HSE06@PBE gives monoclinic Al3AsGaP3 [Cm] (+2% biaxial strain in the (001) plane, other dimensions held) a computed VBM–CBM gap of 2.1 eV.

PBE+D3(BJ) predicts that rhombohedral Li2NbPS6 [R3] (-1% uniaxial strain along [1-100]) has a computed VBM–CBM gap of 0.7 eV.

rev-vdW-DF2 gives trigonal Ge2SbScTe5 [P3m1] (-1% uniaxial strain along [1-100]) a computed VBM–CBM gap of 0.4 eV.

r2SCANh predicts that trigonal Al2LuO6Y [P-3m1] has a computed VBM–CBM gap of 5.0 eV.

DFT-HSE06 predicts that SnGeTeSe [Cm] has a computed VBM–CBM gap of 0.4 eV.

revTPSS gives monoclinic C4Si3Sn5 [Pm] a computed VBM–CBM gap of 0.0 eV.

HSE06@PBE gives tetragonal HfO4Si [I-4m2] a computed VBM–CBM gap of 5.8 eV. Experiment gives HfO4Si (amorphous) a band gap of 6.0 eV.

AM05 predicts that cubic Mn4Ni3Pd [Im-3m] has a computed VBM–CBM gap of 0.0 eV.

DFT-PBEsol gives BaSrHf2O6 [P4/mmm] a computed VBM–CBM gap of 3.7 eV.

TPSS gives tetragonal FeIr3MnNi3 [P-4m2] a computed VBM–CBM gap of 0.0 eV.

HSE06@PBE predicts that tetragonal O3PbZr [P4mm] has a computed VBM–CBM gap of 3.2 eV.

GW (G0W0@PBE) predicts that cubic Br3RbSn [Pm-3m] (+0.5% biaxial strain in the (111) plane) has a computed VBM–CBM gap of 1.2 eV.

r2SCANh predicts that rhombohedral IPbSbSr [R3m] has a computed VBM–CBM gap of 1.8 eV.

B3LYP gives tetragonal GaInN2 [P-4m2] a computed VBM–CBM gap of 1.7 eV. As measured, In0.5Ga0.5N (alloy, wurtzite, P63mc) has a band gap of 1.75 eV (film, 295 K, optical absorption).

r2SCAN+rVV10 gives trigonal IrRu4 [P-3m1] (-1.5% uniaxial strain along [0001]) a computed VBM–CBM gap of 0.0 eV.

HSE06@PBE gives orthorhombic MgO3Zn2 [Imm2] (at 20 GPa) a computed VBM–CBM gap of 3.7 eV. When MgO3Zn2 (alloy, P63mc) is measured, the band gap is 3.99 eV (film, optical transmission).

DFT-PBE gives rhombohedral NiRu [R-3m] (-1% biaxial strain in the (0001) plane) a computed VBM–CBM gap of 0.0 eV.

RPBE gives rhombohedral AlGa2In2Sb5 [R3m] a computed VBM–CBM gap of 0.0 eV.

revPBE gives monoclinic GeO4Sn [P21/c] a computed VBM–CBM gap of 0.8 eV.

HSE06@PBE predicts that monoclinic Al2AsGa3P4 [Cm] (+3% uniaxial strain along [001]) has a computed VBM–CBM gap of 2.0 eV.

DFT-r2SCAN predicts that Li4SbNbO6 [C2] has a computed VBM–CBM gap of 2.6 eV.

optB88-vdW predicts that rhombohedral AsGa2Sb [R3m] (on the lattice of In2AsSb) has a computed VBM–CBM gap of 0.0 eV. Experimentally, unstrained GaAs0.5Sb0.5 (alloy, F-43m) has a band gap of 0.81 eV.

DFT-PBE gives L10 GaTi (+1.2% uniaxial strain along [001]) a computed VBM–CBM gap of 0.0 eV.

rVV10 gives trigonal Ge2InSbTe5 [P3m1] (+1.6% uniaxial strain along [1-100], other dimensions held) a computed VBM–CBM gap of 0.0 eV.

DFT-PBEsol predicts that monoclinic Al2HgSn [Cm] has a computed VBM–CBM gap of 0.0 eV.

DFT-PBE gives rhombohedral O6TeTl6 [R-3] (+2.25% uniaxial strain along [1-100]) a computed VBM–CBM gap of 1.5 eV.

BLYP gives cubic Co2LiSn [Fm-3m] a computed VBM–CBM gap of 0.0 eV.

HSE06@PBE predicts that rhombohedral Al2PSb [R3m] has a computed VBM–CBM gap of 1.0 eV.

r2SCAN+rVV10 predicts that monoclinic Pd5Pt3Si8 [Pm] has a computed VBM–CBM gap of 0.0 eV.

HSE06@PBE gives Cd2HgS3 [I-4m2] (+1% biaxial strain in the (001) plane) (remark: doubtful: the k-mesh, or the interpolation on it, may be too coarse) a computed VBM–CBM gap of 1.3 eV.

PBE+D3(BJ) gives monoclinic Mo2S5Se3Ta2 [Pm] (+0.5% biaxial strain in the (001) plane) a computed VBM–CBM gap of 0.0 eV.

DFT-PBEsol gives Cr3TlB4 [Pmmm] a computed VBM–CBM gap of 0.0 eV.